Calculated properties

ZnBa in P4/mmm, no. 123 by HSE -> theoretical band gap 0.0 eV
rock-salt CaSe in Fm-3m by GGA-PBEsol -> theoretical band gap 1.9 eV [measured: band gap 3.85 eV (NaCl type, single crystal, 2 K, indirect, X conduction band to Γ valence band)]
InCuAsO4 in I-4, on the lattice of AgCuAsO4 by MGGAC (remark: doubtful: a missing or small moment may come from starting with too little spin, or none) -> theoretical band gap 0.0 eV
TaCrN in P4/nmm, on the lattice of ZrCrN by HISS -> theoretical band gap 0.0 eV
RhNaSSe in R3m, no. 160 by LMBJ -> theoretical band gap 1.6 eV
AuPd in P-3m1, no. 164 by r²SCAN -> theoretical band gap 0.0 eV
β-cristobalite-type GeO2 in I-42d, no. 122 by DD-RSH-CAM -> theoretical band gap 8.4 eV [measured: GeO2 (rutile, P42/mnm): band gap 4.6 eV]
AlGa3N3As in R3m, no. 160, in the unit cell of Ga3AlN3P by HSE -> theoretical band gap 0.4 eV
NbTa5C3 in Cm, no. 8 by HISS -> theoretical band gap 0.0 eV
Ga4NP2As in Amm2, no. 38 by GGA-PBEsol -> theoretical band gap 0.0 eV
Al3NiRh2Ti2Hf in Amm2, no. 38 by r2SCAN-L -> theoretical band gap 0.0 eV
Ni2Ge in P6_3/mmc, no. 194, +1% (11-20) biaxial strain, out-of-plane dimension fixed by HSE -> theoretical band gap 0.0 eV
In2Ba2O5 in I-42m, no. 121 by evGW0@r2SCAN -> theoretical band gap 3.1 eV [measured: In2Ba2O5 (Ima2): optical gap 2.94 eV (at an unstated temperature, by diffuse reflectance spectroscopy, on a polycrystal)]
LiGeP in R3m, no. 160 by HSE -> theoretical band gap 1.5 eV
pyrochlore Sc2Si2O7 in Fd-3m, at 2 GPa by HSE -> theoretical band gap 5.7 eV
Bi2RuLiO6 in R3, no. 146 by GGA-PBEsol (remark: not the ground state) -> theoretical band gap 0.0 eV
V6Mo3Ti2Cr in Immm by GGA-PBEsol -> theoretical band gap 0.0 eV
BiNa5F8 in C2/m, no. 12 by SOGGA11 -> theoretical band gap 5.4 eV
Cu4Zr6TiSc in I4mm, no. 107, +2.4% (001) biaxial strain, out-of-plane dimension fixed by r²SCAN -> theoretical band gap 0.0 eV
Zn2BeMgO4 in I-42m, no. 121 by DD-PBE0 -> theoretical band gap 4.8 eV
Zn2Ni3CoSc6 in I4mm, no. 107, +1.6% (001) biaxial strain, out-of-plane dimension fixed by optB86b-vdW -> theoretical band gap 0.0 eV
Hf4C3N in P4/mmm, no. 123 by HSE12 -> theoretical band gap 0.0 eV
Ba4Te3S in Pm-3m, no. 221 by B1WC -> theoretical band gap 2.5 eV
Bi4SeTe5 in R-3m, no. 166, +0.8% strain applied along the [1-100] axis by r²SCAN -> theoretical band gap 0.5 eV